First-principles data

## fluorite-type Al2Cu, under biaxial strain of -3% in the (001) plane
EAM (force field) results
E_strained − E_unstrained: 25.61 meV atom⁻¹
mean biaxial stress (tension positive): -8.585 GPa

## VO2 (I4/mmm)
PBE results
a: 8.465 Å
lattice constant c: 3.793 Å
mass per unit volume: 4.054 g/cc
mean NN distance: 1.827 Å
shortest V nearest-neighbor distance: 1.767 Å
experiment: VO2 (monoclinic, P21/c): density 4.65 g/cm³ (X-ray density)

## ScAlN2 (C2/m)
PBE results
formation energy from the elements: -1.45 eV/atom

## zirconium tetraiodide (P2/c, no. 13)
PET-OMAD-S+D3(BJ) (machine-learned potential) results
volume: 35.3 A^3/atom

## cuprite (dicopper oxide), under biaxial strain of -1.2% in the (001) plane
AM05 results
lowest ω_opt(Γ) (< 0 if imaginary): 72.00 cm-1

## AgHg2N (P4/mmm, no. 123)
PBEsol results
mass per unit volume: 8.979 g/cc
mean NN distance: 2.255 Å
a: 4.774 Å
lattice constant c: 4.245 Å
average nearest-neighbor distance at the 2-coordinate Hg site: 2.387 Å

## rock-salt MgS (Fm-3m), +5.4% shear strain between [001] and [110]
optB88-vdW results
directionally averaged hole effective mass (harmonic mean): 0.511 m0
E_strained − E_unstrained: 9.136 meV atom⁻¹
shear stress σs: 3.073 GPa

## Pt2Ni2SiGe3 (Pm), +1% uniaxial strain along [001]
PBE results
N(E) within ~0.2 eV of EF: 0.401 states/eV per atom
E_strained − E_unstrained: 0.660 meV atom⁻¹
longitudinal stress in uniaxial tension (+) or compression (−): 1.208 GPa

## AlBN2 (P-6m2, no. 187)
PBE0 results
theoretical min. direct gap: 4.413 eV

## TaW2ReSe8 (Pmm2, no. 25), [001] axis strained uniaxially by +1.6%
PBE+D3(BJ) results
total magnetic moment per atom: 0.00 μ_B/atom

## zirconium nitride chloride, freestanding sheet, in-plane uniaxial ε = +1.5%, ⊥ shortest lattice translation
PBE0@PBE results
theoretical min. direct gap: 4.060 eV

## SnPb3O4 (I4mm), +2.4% biaxial strain in the (001) plane
GW (G0W0 from PBE) results
theoretical bandgap: 1.50 eV

## ScGaO3 (C2/m)
PBEsol results
theoretical bandgap: 3.43 eV

## In2YAl3N6 (Cm, no. 8)
SevenNet-0 (machine-learned potential) results
lowest ω_opt(Γ) (< 0 if imaginary): 85.96 cm-1

## BiNbS2Se2 (P3m1, no. 156)
PBE+D3(BJ) results
volume: 22.2 A^3/atom

## CsCl-type nickel monoaluminide
PET-OMat-S (machine-learned potential) results
G_VRH: 73.51 GPa
VRH-averaged elastic modulus E: 190.8 GPa
VRH Poisson's ratio: 0.298
longitudinal sound velocity vl (polycrystalline): 6.571 km s⁻¹
transverse sound velocity vt of the polycrystalline aggregate: 3.524 km s⁻¹
elastic-constant Debye temperature TD: 511.5 K
experiment: shear modulus 70 GPa (single crystal, aggregate average of measured single-crystal constants), Young's modulus 188 GPa (polycrystal, 298 K), Poisson's ratio 0.318 (ultrasonic pulse-echo)

## Mg3PAs (Cmme, no. 67), -3% (100) biaxial strain, out-of-plane dimension fixed
PBE results
theoretical min. direct gap: 0.800 eV

## MgHg2S3 (P3m1, no. 156)
SevenNet-l3i5 (machine-learned potential) results
lowest ω_opt(Γ) (< 0 if imaginary): 24.85 cm-1

## Ni3Sn4 (C2/m, no. 12), under biaxial strain of +1% in the (001) plane
PBEsol results
maximum first-shell bond length around nickel: 2.744 Å
strain component in the direction normal to (001): -0.855 %

## TaMo2S4TeSe, sheet
revPBE results
remark: doubtful
work function φ: 4.95 eV

## niobium diselenide, freestanding sheet
PBEsol results
formation energy from the elements: -0.86 eV/atom

## In4PAs3 (R3m, no. 160)
GFN1-xTB (tight binding) results
elastic modulus C44: 13.24 GPa
VRH Poisson's ratio: 0.371
HV (empirical estimate): 2.394 GPa
longitudinal sound velocity vl (polycrystalline): 3.792 km s⁻¹
transverse sound velocity vt of the polycrystalline aggregate: 1.719 km s⁻¹
elastic-constant Debye temperature TD: 190.8 K

## SnBi (R-3m, no. 166)
r2SCAN results
volume: 29.6 A^3/atom

## Al4NAs2Sb (R3m, no. 160)
PBE results
N(E) within ~0.2 eV of EF: 0.083 states/eV per atom

## L12 ScGa3
revPBE results
N(E) within ~0.2 eV of EF: 0.465 states/eV per atom
mean magnitude of the group velocity on the Fermi surface: 5.945 10⁵ m/s

## NbWGeSi3 (Cm, no. 8), pressurized to 8 GPa
r2SCAN results
volume: 13.9 A^3/atom

## Cs2SiP2 (Ibam, no. 72), [010] axis strained uniaxially by -0.5%
PET-OMat-S (machine-learned potential) results
volume: 34.4 A^3/atom
experiment: unstrained Cs2SiP2 (Ibam): volume 32.66 Å³/atom (diffraction)

## Rb4SnS4 (P-43m, no. 215), in the Cs4SnS4 lattice
LDA results
compression modulus: 11 GPa

## RbCa2AsSe (I-4m2)
PET-OMAD-S+D3(BJ) (machine-learned potential) results
formation energy from the elements: -0.99 eV/atom

## SnSi3O8 (P2/m, no. 10), Pm configuration
PBEsol results
energy relative to the ordered P2/m structure: -0.001 meV atom⁻¹

## Sn5Ge7Si4 (P3m1, no. 156)
rSCAN results
volume: 25.8 A^3/atom

## HgPbSe2 (P3m1, no. 156)
RPBE results
volume: 37.3 A^3/atom